Computed values

According to rev-vdW-DF2, manganese(II) chloride [No. 12] (+2% uniaxial strain along [100]) has an a-axis length of 6.433 Å, a unit-cell parameter b of 3.629 Å, a lattice constant c of 5.739 Å, a density of 3.119 g/cm^3, an average nearest-neighbor distance ⟨d_NN⟩ of 2.518 Å and a distance from chlorine to the closest atom in its first coordination shell of 2.518 Å. As measured, unstrained MnCl2 (R-3m) has a density of 3 g/cm³ (298 K, X-ray lattice constants).

At the PBE+U level, Mn₃NdSr₂O₉ [No. 15] shows an a-axis length of 9.587 Å, a unit-cell parameter b of 5.517 Å, a lattice constant c of 13.31 Å and a cell angle beta (conventional cell) of 90.20 °.

At the LDA level, ZrWSiN [R3m] (at 10 GPa) shows an a-axis length of 3.117 Å, a lattice constant c of 18.75 Å, a density of 10.01 g/cm^3, an average nearest-neighbor distance ⟨d_NN⟩ of 2.229 Å, a distance from silicon to the closest atom in its first coordination shell of 2.572 Å and a d_max from Si to its first coordination shell of 2.786 Å.

At the PBE+D3(BJ) level, InSe [R3m] (at 1.5 GPa) shows an a-axis length of 3.979 Å, a lattice constant c of 24.26 Å, a density of 5.804 g/cm^3 and an average nearest-neighbor distance ⟨d_NN⟩ of 2.638 Å. Experiment gives InSe (rhombohedral, R3m) at ambient pressure a density of 5.59 g/cm³. Experiment gives InSe (γ-3R, R3m) at ambient pressure a = 4, c = 24.946 Å (single crystal).

According to r²SCAN, Ta3NbN4O4 [Cm] has an a-axis length of 13.07 Å, a unit-cell parameter b of 3.862 Å, a lattice constant c of 6.741 Å, a density of 7.741 g/cm^3, an average nearest-neighbor distance ⟨d_NN⟩ of 1.944 Å and a cell angle beta (conventional cell) of 107.7 °.

According to PBEsol, GeSb₂Se₂Te₂ [No. 44] (at 0.5 GPa) has an a-axis length of 5.794 Å, a unit-cell parameter b of 5.866 Å, a lattice constant c of 11.61 Å, a density of 6.138 g/cm^3, an average nearest-neighbor distance ⟨d_NN⟩ of 2.719 Å and a distance from antimony to the closest atom in its first coordination shell of 2.597 Å.

According to PBE, Ba3Ti2SnO9 [Cmmm] (+1% biaxial strain in the (001) plane) has an a-axis length of 5.827 Å, a unit-cell parameter b of 17.48 Å, a lattice constant c of 4.068 Å, a density of 6.174 g/cm^3, an average nearest-neighbor distance ⟨d_NN⟩ of 2.185 Å and a distance from oxygen to the closest atom in its first coordination shell of 2.002 Å.

According to PBE, Ti₂CaO₄ [No. 63] (-0.8% uniaxial strain along [010]) has an a-axis length of 3.082 Å, a unit-cell parameter b of 9.732 Å, a lattice constant c of 10.15 Å, a density of 4.358 g/cm^3, an average nearest-neighbor distance ⟨d_NN⟩ of 2.059 Å and a distance from titanium to the closest atom in its first coordination shell of 1.978 Å. When Ti2CaO4 (Cmcm) is measured, a = 3.136, b = 9.727, c = 9.976 Å (diffraction, on the paper's own axes).

At the PBEsol level, NiMo₆Se₈ [No. 148] shows an a-axis length of 9.526 Å, a lattice constant c of 10.84 Å, a density of 7.406 g/cm^3 and an average nearest-neighbor distance ⟨d_NN⟩ of 2.470 Å.

According to PBE+D3(BJ), P4SeS5 [Cm] (at 1 GPa) has an a-axis length of 12.46 Å, a unit-cell parameter b of 3.409 Å, a lattice constant c of 8.667 Å, a density of 3.282 g/cm^3, an average nearest-neighbor distance ⟨d_NN⟩ of 2.239 Å and a distance from selenium to the closest atom in its first coordination shell of 2.424 Å.

At the PBE level, ordered Cd₀.₅Zn₀.₅O [No. 156] (+2% biaxial strain in the (0001) plane) shows an a-axis length of 3.499 Å, a lattice constant c of 5.569 Å, a density of 5.901 g/cm^3, an average nearest-neighbor distance ⟨d_NN⟩ of 2.055 Å, a distance from zinc to the closest atom in its first coordination shell of 1.974 Å and a d_max from Zn to its first coordination shell of 2.089 Å.

According to PBEsol, Cd₇S₅Se₂ [No. 160] has an a-axis length of 4.174 Å, a lattice constant c of 71.66 Å, a density of 5.091 g/cm^3, an average nearest-neighbor distance ⟨d_NN⟩ of 2.545 Å, a distance from sulfur to the closest atom in its first coordination shell of 2.521 Å and a d_max from S to its first coordination shell of 2.540 Å.